| crystal | symmetry | system | expt. | functional | remark | V/N [Å³ per atom] |
|---|---|---|---|---|---|---|
| K2FeGeTe4 | No. 121 | - | - | r2SCAN meta-GGA | - | 32.9 |
| gallium(II) sulfide | No. 166 | - | GaS (P63/mmc): volume 21.57 Å³/atom (diffraction) | r2SCAN+D3(BJ) | - | 21.5 |
| eta-AuSn4 | No. 68 | [100] axis strained uniaxially by -3% | unstrained AuSn4 (Aea2): volume 24.84 Å³/atom (diffraction) | MACE-MPA-0 (machine-learned potential) | - | 26.1 |
| BaAg2Se2 | No. 141 | - | - | HSE06 hybrid DFT | - | 30.2 |
| Mn2CoSn | No. 216 | ε_biax = +2% in the (111) plane | - | MACE-MPA-0 (machine-learned potential) | - | 14.3 |
| LaAlPAs | R3m | - | - | rev-vdW-DF2 | - | 29.4 |
| ZrCuSi2 | No. 129 | - | - | HSE06 hybrid DFT | - | 15.4 |
| FrCsPb2F6 | Fm-3m | - | - | r2SCAN+rVV10 | - | 22.3 |
| lanthanum zirconate pyrochlore | - | - | volume 14.26 Å³/atom (diffraction) | r2SCAN meta-GGA | - | 14.4 |
| YMn2Ga2 | No. 139 | - | - | PET-OMat-S (machine-learned potential) | not the ground state | 17.3 |
| barium silicofluoride | No. 166 | - | volume 13.08 Å³/atom (diffraction) | PET-MAD-S 1.6 (machine-learned potential) | - | 13.1 |
| FeNbVO6 | P1 | - | - | DFT (PBEsol) | - | 11.6 |
| CaIn2SnO6 | R3 | at 9 GPa | - | DFT (PBEsol) | - | 12.3 |
| CaYPt2 | P4/mmm | +1.5% uniaxial strain along [001] | - | HSE06 hybrid DFT | - | 21.6 |
| InGaTe | No. 156 | - | - | HSE06 hybrid DFT | - | 28.4 |
| SbAsN6 | No. 146 | - | - | DFT (PBEsol) | - | 11.7 |
| PtIr | Pmmn | - | - | DFT (PBEsol) | - | 14.5 |
| YCl | R-3m | - | - | HSE06 hybrid DFT | - | 31.2 |
| Sc2AlN3 | No. 71 | [010] axis strained uniaxially by +3.6% | - | DFT (PBEsol) | - | 10.5 |
| AuGaTe2 | No. 156 | - | - | rVV10 | - | 30.2 |
| RaMgPH | P3m1 | - | - | DFT (PBEsol) | - | 21.9 |
| rock-salt ScN | Fm-3m | +1.5% uniaxial strain along [111] | unstrained ScN (Fm-3m): volume 10.94 Å³/atom (diffraction) | DFT (PBEsol) | - | 11.3 |
| HfZr3SSe7 | No. 156 | - | - | r2SCAN+D3(BJ) | - | 25.1 |
| zinc aluminum selenide | No. 121 | ε_biax = +2% in the (110) plane | unstrained ZnAl2Se4 (I-4): volume 23.58 Å³/atom (diffraction) | DFT (PBEsol) | - | 24.2 |
| lead zirconium oxide | No. 148 | - | PbZrO3 (Pbam): volume 14.25 Å³/atom (300 K, diffraction) | HSE06 hybrid DFT | doubtful: it relaxed to a cell whose proportions differ from the given one's by over 8% | 19.6 |
| Cs2HgClBr3 | No. 71 | ε_biax = +0.5% in the (100) plane | - | DFT-LDA | - | 35.6 |
| InGa2Al3Sb6 | No. 156 | - | - | HSE06 hybrid DFT | - | 30.1 |
| SiC2N4 | Pn-3m | - | - | PET-OMAD-S (machine-learned potential) | - | 21.2 |
| Mn3Co | No. 194 | - | - | DFT (PBEsol) | - | 10.1 |
| LiNi2AsP | No. 63 | - | - | SOGGA11 | - | 14.4 |
| perovskite potassium tantalum oxide | - | ε_biax = +0.75% in the (110) plane | unstrained KTaO3 (Pm-3m): volume 12.69 Å³/atom (298 K, diffraction) | WC | - | 12.8 |
| Sr3CoO6 | No. 12 | - | - | SevenNet-0 (machine-learned potential) | - | 14.3 |